Computed values

Crystal & Space group & Case & measured & Functional & Remark & Result \\
\hline
cotunnite (PbCl2) & Pnma & +3.6% biaxial strain in the (010) plane, other dimensions held & - & GGA-PBEsol & - & hole mass (harmonic mean over directions) 3.599 m_e; energy relative to the unstrained cell 8.855 meV/atom; mean in-plane stress, positive in tension 1.448 GPa \\
BaCaMg$_4$P$_4$ & P2/m & under biaxial strain of +3% in the (100) plane & - & GLLB-SC & - & hole mass (harmonic mean over directions) 0.450 m_e \\
Ga2AlAs3 & Imm2 & - & - & LDA & - & hole mass (harmonic mean over directions) 0.110 m_e \\
perovskite KZnF3 & Pm-3m & - & - & PBE+D3 & doubtful & hole mass (harmonic mean over directions) 1.123 m_e \\
ferruccite (sodium borofluoride) & Cmcm & - & - & LAK & doubtful & hole mass (harmonic mean over directions) 7.254 m_e \\
Pb$_2$AlTaO$_6$ & P4/mmm & under biaxial strain of -1% in the (001) plane & - & r²SCAN & - & hole mass (harmonic mean over directions) 0.530 m_e; energy relative to the unstrained cell 3.363 meV/atom; mean in-plane stress, positive in tension -4.047 GPa \\
Cd$_6$Se$_5$Te & Cm & - & - & GGA-PBEsol & - & hole mass (harmonic mean over directions) 0.201 m_e \\
GeSi4 & R3m & -1% biaxial strain in the (10-10) plane & - & GFN1-xTB (tight binding) & - & hole mass (harmonic mean over directions) 0.277 m_e; energy relative to the unstrained cell 2.271 meV/atom; mean in-plane stress, positive in tension -1.644 GPa \\
Sc$_3$In$_2$N$_5$ & R$\bar{3}$m & - & - & GGA-PBEsol & doubtful: the differences between the cells may be largely numerical noise or rounding & hole mass (harmonic mean over directions) 0.399 m_e \\
CdZnPt2F12 & P-1 & - & - & GLLB-SC & doubtful & hole mass (harmonic mean over directions) 4.175 m_e \\
titanium orthosilicate & F$\bar{4}$3m & - & - & r²SCAN & doubtful & hole mass (harmonic mean over directions) 1.642 m_e \\
SnSi$_7$C$_8$ & Cm & +3% shear, axes [001] and [010] & - & LAK & - & hole mass (harmonic mean over directions) 0.720 m_e \\
MgCd$_2$ZnO$_4$ & Pm & - & - & PBE+D4 & - & hole mass (harmonic mean over directions) 0.422 m_e \\
Al3InN4 & I4/mmm & - & - & SCAN & doubtful & hole mass (harmonic mean over directions) 0.463 m_e \\
cubic barium metatitanate & Pm$\bar{3}$m & +5.4% shear, axes [110] and [001] & - & PW91 & doubtful & hole mass (harmonic mean over directions) 0.578 m_e \\
Sb2Se3 & - & sheet, +4% biaxial strain in its plane & - & GGA-PBEsol & doubtful & hole mass (harmonic mean over directions) 0.618 m_e \\
WMoS$_4$ & Pm & under biaxial strain of -1% in the (001) plane & - & GFN1-xTB (tight binding) & - & hole mass (harmonic mean over directions) 0.781 m_e; energy relative to the unstrained cell 2.331 meV/atom; mean in-plane stress, positive in tension -2.217 GPa \\
Sn2ZrTiO6 & P4mm & - & - & GGA-PBEsol & - & hole mass (harmonic mean over directions) 0.463 m_e \\
wurtzite gallium monophosphide & - & under biaxial strain of -0.8% in the (10$\bar{1}$0) plane & unstrained GaP (sphalerite, F-43m): hole mass = 0.67 m_e & LDA & - & hole mass (harmonic mean over directions) 0.230 m_e \\
wurtzite indium monophosphide & - & - & InP (P63mc): hole mass = 0.81 m_e (nanostructure, along c, magneto-photoluminescence up to 29 T) & r²SCAN & - & hole mass (harmonic mean over directions) 0.204 m_e \\
zirconium chloride & P2/c & 8 GPa & - & r²SCAN+D3(BJ) & doubtful & hole mass (harmonic mean over directions) 1.161 m_e \\
Ga$_4$N$_3$Cl$_3$ & - & 2D sheet, uniaxial strain of +2% parallel to the shortest primitive vector & - & PBE+D3(BJ) & - & hole mass (harmonic mean over directions) 2.209 m_e \\
BeSnO$_2$ & I$\bar{4}$2d & - & - & vdW-DF-cx & - & hole mass (harmonic mean over directions) 0.612 m_e \\
Li2AsPS6 & Cm & +3% biaxial strain in the (100) plane, other dimensions held & - & PBE+SOC & doubtful & hole mass (harmonic mean over directions) 1.089 m_e \\